## FeB-type hafnium monosilicide, +1% biaxial strain in the (100) plane
MACE-MPA-0 (machine-learned potential) results
atomic volume: 17.2 A^3/atom
lab value: unstrained HfSi (Pnma): volume = 16.97 Å³/atom (diffraction)

## AuGaSe$_{2}$ (P4$_{2}$/m)
PBEsol+D3 results
atomic volume: 26.8 A^3/atom

## Hg2Zn3S2Te3 (Imm2), -1% uniaxial strain along [100]
PET-MAD-S 1.6 (machine-learned potential) results
atomic volume: 27.1 A^3/atom

## ordered In$_{0.25}$Al$_{0.75}$P$_{0.75}$As$_{0.25}$ (Pmm2), +1.5% biaxial strain in the (001) plane
LDA results
atomic volume: 22.0 A^3/atom

## Si$_{5}$CGe$_{4}$ (I$\bar{4}$m2), at 12 GPa
GGA-PBEsol results
atomic volume: 16.8 A^3/atom

## VSb$_{4}$ (C2/c)
HISS results
remark: doubtful: it relaxed to a cell whose proportions differ from the given one's by over 8%
atomic volume: 29.3 A^3/atom

## ordered Si$_{0.5}$Ge$_{0.5}$ (P3m1), +3% biaxial strain in the (0001) plane
PET-MAD-S 1.6 (machine-learned potential) results
atomic volume: 22.4 A^3/atom

## Si$_{2}$S$_{3}$O (C2)
HSE06 results
atomic volume: 20.9 A^3/atom

## antiperovskite La$_{3}$InO
mBEEF results
atomic volume: 25.8 A^3/atom

## TiMo$_{2}$CN$_{2}$ (I4mm)
r²SCAN results
atomic volume: 10.2 A^3/atom

## MgYIr$_{4}$ (F$\bar{4}$3m)
HSE06 results
atomic volume: 17.0 A^3/atom

## Ti2MoAu (Ama2)
BEEF-vdW results
atomic volume: 16.5 A^3/atom

## Mo$_{3}$S$_{3}$Se$_{2}$Te (Cm), -0.75% biaxial strain in the (001) plane
GFN1-xTB (tight binding) results
remark: doubtful: it relaxed to a cell whose proportions differ from the given one's by over 8%
atomic volume: 18.6 A^3/atom

## TiZrGe (P4/nmm)
GGA-PBEsol results
atomic volume: 17.9 A^3/atom

## LaTe$_{2}$ (lanthanum ditelluride) (C2/m), +1.5% uniaxial strain along [100]
r²SCAN results
atomic volume: 37.4 A^3/atom
lab value: unstrained LaTe2 (P4/nmm): volume = 31.74 Å³/atom (diffraction)

## CsInBiH (P3m1)
SCAN0 results
atomic volume: 32.8 A^3/atom